Computed values

Cu3AcCa3Si3 in P2_1/m / r2SCAN meta-GGA / E_f: -0.46 eV per atom
Cs2ZnO2 in Ibam / r2SCAN meta-GGA / E_f: -1.40 eV per atom
Ca3YNi6 in Cm / r2SCAN meta-GGA / ρ: 5.30 g/cm^3 / formation energy with respect to competing phases: 37 meV per atom / cohesive energy of the solid: 4.00 eV per atom / D(EF): 0.59 per eV per atom
AlN incorporating 50% GaN and 10^15 magnesium atoms per cm³, grown at 1400 °C with anion share 1 under a hydrogen pressure of 10^0 bar and subsequently heat-treated at 900 °C / HSE (33% exact exchange) (remark: hydrogen from H2 or its compound with the anion, whichever gives it the lower chemical potential) / acceptor level above the valence band maximum: 0.685 eV
ZrTe3 in P21/m / r2SCAN+rVV10 / average volume per atom: 29.7 Å3/atom [experiment: volume = 28.95 Å³/atom (293 K, diffraction)]
PtSi51 in P1 / r2SCAN meta-GGA / ρ: 2.58 g/cm^3 / formation energy with respect to competing phases: 33 meV per atom / cohesive energy of the solid: 4.68 eV per atom / D(EF): 0.02 per eV per atom
TlPd3 in R-3m / r2SCAN meta-GGA / calculated bandgap energy: 0.00 eV
CuNiHo2Sb2 in P-4m2 / DFT (PBEsol) / ρ: 9.32 g/cm^3 / D(EF): 0.30 per eV per atom
IrCuTl2Cl6 in R3 / r2SCAN+rVV10 / E_f: -0.93 eV per atom
cesium strontium iodide in Pm-3m / r2SCAN+rVV10 / ρ: 3.89 g/cm^3 / formation energy with respect to competing phases: 56 meV per atom / cohesive energy of the solid: 3.27 eV per atom [experiment: CsSrI3 (Cmcm): density = 4.25 g/cm³ (single crystal, Eu-doped)]
Ga2Ba3O5Br2 in I4/mmm, (001)-oriented surface / HSE06, with the vacuum from r2SCAN+rVV10 / ionisation energy calculated with HSE06: 7.62 eV / EA (HSE06, most stable surface): 4.94 eV
42% ZnS-alloyed ZnSe (dopant: N at 10^19.4/cm³, T_growth: 300 °C, anion share: 0.31, hydrogen pressure during growth: 10^0 bar) / VASP (PBEsol with hybrid band edges) (remark: hydrogen from H2 or its compound with the anion, whichever gives it the lower chemical potential) / dopant chemical potential relative to saturation: 0.311 eV
LaNi in Pm-3m, (211) surface, no spin / r2SCAN meta-GGA / surface energy: 0.75 J/m²
BaSrH4 in Pmc21, element: H, temperature: 600, vacancies: 2 / PET-MAD, by classical dynamics / log₁₀ of the hydrogen self-diffusion coefficient (or its upper limit) from molecular dynamics with a universal machine-learning potential at 600 K with 2% of H sites vacant: -5.92 cm²/s / log σ_ion (or upper bound) for H from uMLIP MD at T = 600 K and 2% H-site vacancy concentration: -0.65 S/cm
AlInS3 in C2/m / HSE06 hybrid DFT / formation energy with respect to competing phases: 38 meV per atom
Al2O3: α-Al2O3 with 1 Al and 1 H added, in charge state +2, structure 3b62cb / our DFT code (PBEsol) / relative energy (starting structure = 0): 0.88 eV
PbMgB2O6 in R-3 / r2SCAN+rVV10, averaged at 300 K / average hole effective mass: 3.51 m_e
GaNi2 in C2/m / r2SCAN meta-GGA / E_f: -0.33 eV per atom
Pd2AcP2 in I4/mmm / r2SCAN meta-GGA / net magnetization: 0.00 μB/atom
PtCa2Ge3 in Pmm2 / r2SCAN meta-GGA / average volume per atom: 22.4 Å3/atom [experiment: PtCa2Ge3 (P6/mmm): volume = 21.75 Å³/atom (diffraction)]
cesium tin chloride in R3m / r2SCAN+rVV10 / ρ: 3.50 g/cm^3 / cohesive energy of the solid: 3.33 eV per atom [experiment: CsSnCl3 (monoclinic, P21/c): density = 3.46 g/cm³ (single crystal, X-ray density)]
Ag4BaS3 in P-1 / r2SCAN+rVV10 / calculated bandgap energy: 1.37 eV
Ba4O3Cl2 in P-3m1 / r2SCAN meta-GGA / E_f: -2.79 eV per atom
Sn2Ga2ZnS8 in P-4 / r2SCAN+rVV10 / E_f: -0.64 eV per atom
antiperovskite Mn3RhN in Pm-3m / r2SCAN meta-GGA / ρ: 7.73 g/cm^3 / formation energy with respect to competing phases: -28 meV per atom / cohesive energy of the solid: 4.50 eV per atom / D(EF): 0.39 per eV per atom
LiLuO2 in I41/amd / rev-vdW-DF2 / ρ: 7.47 g/cm^3 / formation energy with respect to competing phases: 7 meV per atom
BeNi2Ge2 in P-3m1 / r2SCAN meta-GGA / E_f: -0.20 eV per atom
ZnTh2 in I4/mcm, (101)-oriented surface / DFT (PBE) / surface energy: 1.21 J/m²
dicalcium silicide in Fm-3m, (111)-oriented surface / r2SCAN+rVV10 / VBM depth below vacuum: 2.94 eV
iridium monoboride in P-6m2 / r2SCAN+rVV10 / E_f: -0.20 eV per atom
BiCaO2Cl in Cmcm / r2SCAN+rVV10 / ρ: 5.78 g/cm^3 / formation energy with respect to competing phases: 16 meV per atom / cohesive energy of the solid: 4.63 eV per atom
Al3TlP2S2 in Amm2 / rev-vdW-DF2 / ρ: 3.75 g/cm^3 / formation energy with respect to competing phases: 57 meV per atom